Calculations on trigonal La2Au6Al (space group P-3m1) (+0.8% uniaxial strain along [0001]) with GGA-PBEsol yield a density of states within about 0.2 eV of the Fermi level of 0.453 states/eV per atom, an energy relative to the unstrained cell of 0.331 meV/atom and a uniaxial stress, positive in tension of 0.418 GPa. Calculations on GaSb (space group Pa-3) (-1.6% biaxial strain in the (111) plane) with r²SCAN yield a volume of 25.9 Å³/atom. Calculations on tetragonal SrSnHf2O6 (space group P4/mmm) with rev-vdW-DF2 (remark: doubtful) yield a hole mass (harmonic mean over directions) of 1.503 m_e. Calculations on YAuZn (space group Pnma) with HSE yield a formation energy of -0.73 eV/atom. With PET-OMat-S (machine-learned potential), we obtain for orthorhombic In3BP2As2 (space group Cmm2) a bulk modulus of 65 GPa. With GGA-PBEsol, we obtain for tetragonal Mn14CrCo (space group P4/mmm) (at 8 GPa) a volume of 10.1 Å³/atom. Calculations on rhombohedral NbSnPtTe6 (space group R3) (-2% biaxial strain in the (0001) plane) with HISS yield a density of states within about 0.2 eV of the Fermi level of 0.363 states/eV per atom. With DD-RSH-CAM, we obtain for tetragonal ordered Mg0.5Zn0.5O (space group I-42d) a calculated band gap of 5.36 eV. In the lab, Mg0.5Zn0.5O (alloy, P63mc) shows a band gap of 4.5 eV (film). With rVV10, we obtain for rhombohedral CAl4Cl6O (space group R3m) a mean electron effective mass of 1.58 m_e. Calculations on hexagonal SiP2O7 (silicon diphosphate) (space group P63/m) (-2% biaxial strain in the (0001) plane) with GGA-PBEsol yield a volume of 11.3 Å³/atom. Experimentally, unstrained SiP2O7 (P21/c) has a volume of 10.88 Å³/atom (diffraction). Calculations on C6H4Br2O2Te (space group Pc) (on the lattice of C6H4Br2O2Se) with HSE06+D3 yield a calculated band gap of 3.16 eV. With MACE-MPA-0 (machine-learned potential), we obtain for Ir3CuAl4 (space group P2/m) a bulk modulus of 201 GPa. Calculations on hexagonal HfCo6Ge6 (space group P6/mmm) (-0.8% biaxial strain in the (10-10) plane) with GGA-PBEsol yield a volume of 12.6 Å³/atom. With vdW-DF3-opt1, we obtain for tetragonal Sc2Rh4CdAl (space group P4/mmm) (on the lattice of Sc2Rh4TlAl) a density of states within about 0.2 eV of the Fermi level of 0.326 states/eV per atom. With GGA-PBEsol, we obtain for La3NbO7 (space group Pnma) (+1.2% biaxial strain in the (100) plane) a static dielectric constant of 32.0. With HSE, we obtain for ZnAuAg3 (space group Cm) (Cm order with 56% unlike pairs) a calculated band gap of 0.00 eV. With DFT-LDA, we obtain for rhombohedral CoNi (space group R-3m) a density of states within about 0.2 eV of the Fermi level of 1.131 states/eV per atom, a mean Fermi velocity of 3.306 10⁵ m/s, a spin polarisation near the Fermi level of -70.41 % and a largest spin moment on one atom of 1.605 μB. When CoNi (Fm-3m) is measured, the ordered moment is 1.8 μB (for Co, neutron diffraction). With HSE12, we obtain for rhombohedral HfTi2Cr2N5 (space group R3m) (+0.8% biaxial strain in the (0001) plane) a calculated band gap of 0.00 eV. With GGA-PBEsol, we obtain for Lu3InC (space group Pm-3m) a volume of 21.0 Å³/atom. With r²SCAN, we obtain for hR24-tungsten triboride (space group R-3m) a formation energy of -0.30 eV/atom. With HSE, we obtain for monoclinic Ba2MnP2O8 (space group C2/m) a calculated band gap of 3.55 eV. With r²SCAN, we obtain for monoclinic ordered AgAl0.5In0.5STe (space group C2) a calculated smallest direct gap of 1.154 eV. Calculations on BaIr2Ga5 (space group Immm) with BEEF-vdW yield a density of states within about 0.2 eV of the Fermi level of 0.428 states/eV per atom. With r²SCAN, we obtain for monoclinic CuHg2ScSe4 (space group Cm) a formation energy of -0.67 eV/atom.